Formula  Symmetry  Case  Functional  Remark  Highest Γ-point phonon frequency [cm⁻¹]  experiment
Co₂MoNi  Pmm2  -  PET-OMat-S (machine-learned potential)  without LO-TO splitting  253  -
HfIn  Pm-3m  -  CHGNet 0.3.0 (machine-learned potential)  without LO-TO splitting  117  -
LiCu3O2  Pn-3m  -  MACE-MPA-0 (machine-learned potential)  without LO-TO splitting  344  -
HfNbNi₂  P4/mmm  -  PBEsol  without LO-TO splitting  199  -
Ruddlesden-Popper O₄Sr₂Ti  I4/mmm  -  CHGNet 0.3.0 (machine-learned potential)  without LO-TO splitting  522  highest zone-centre phonon = 578 cm⁻¹ (powder, Raman)
Se₈W₃Zr  P-6m2  -  PBE+D3(BJ)  without LO-TO splitting  294  -
WMo3S8  Imm2  -  PET-OMat-S+D3(BJ) (machine-learned potential)  without LO-TO splitting  461  -
CHf  Fm-3m  on the lattice of NbC  SCAN  without LO-TO splitting  507  -
Co₃Rh₂Ru  P3m1  -  MACE-MPA-0 (machine-learned potential)  without LO-TO splitting  261  -
rock-salt PbTe  Fm-3m  -  PBEsol  without LO-TO splitting  43  highest zone-centre phonon = 31.7 cm⁻¹ (a transverse optical mode, at 300 K)
InBN2  P-4m2  -  PBE  without LO-TO splitting  865  -
beta-brass (CuZn)  Pm-3m  at 2.5 GPa  PBE  without LO-TO splitting  205  -